First-principles data

formula  symmetry  system  experiment  method  result
rock-salt InN  Fm-3m  -  InN (P63mc): volume 15.39 Å³/atom (diffraction)  TPSS  cell volume per atom 12.9 A^3/atom
ZrVS4  -  free-standing 2D crystal  -  DFT (PBE)  DOS within ~0.2 eV of E_F 0.498 states/eV per atom; electron spin polarization in an energy window around E_F 80.44 %; highest spin moment of any atom 0.910 μ_B
4H-SiC  -  -1% (11-20) biaxial strain  -  GFN1-xTB (tight binding)  ΔE vs. the undeformed cell 3.254 meV/atom; mean in-plane stress (negative in compression) -4.660 GPa
Hf2WMo3N6  P3m1  -0.75% (0001) biaxial strain  -  DFT (r2SCAN)  DOS within ~0.4 eV of E_F 0.337 states/eV per atom; ΔE vs. the undeformed cell 2.230 meV/atom; mean in-plane stress (negative in compression) -4.529 GPa
Mg2SSe  P3m1  -  -  DFT (PBE)  cell volume per atom 24.9 A^3/atom
GeSi3  P3m1  -  -  B3LYP  calculated direct band gap 2.256 eV
B20 CoSi  P2_13  -  bulk modulus 207 GPa  GFN1-xTB (tight binding)  incompressibility 195 GPa
MnP-type NiSi  -  [010], [100] shear strain component = +4.5%  -  DFT (PBEsol)  mean distance to the closest neighbouring atom 2.264 angstrom; shortest Si–X distance (X in the first shell) 2.264 angstrom; maximum distance from Si to its first-shell neighbors 2.701 angstrom
Sc2AlIn3N6  P1  +0.75% (010) biaxial strain  -  DFT (PBE)  calculated direct band gap 1.644 eV
InGeSbTe4  I-4m2  -  InGeSbTe4 (trigonal): density 6.4722 g/cm³ (X-ray density from lattice parameters)  DFT (PBEsol)  calculated density 6.463 g/cm3; mean distance to the closest neighbouring atom 2.952 angstrom; lattice parameter along the a axis 5.985 angstrom; c-axis lattice parameter 11.76 angstrom; average distance from the In site to its 6 nearest neighbors 2.987 angstrom
ScInAlN3  I4mm  uniaxial [110] strain of +2%  -  DFT (PBEsol)  calculated direct band gap 0.908 eV
cubic BaZrO3  -  -1% (111) biaxial strain  unstrained BaZrO3 (Pm-3m): volume 14.73 Å³/atom (diffraction)  DFT (PBEsol)  cell volume per atom 14.5 A^3/atom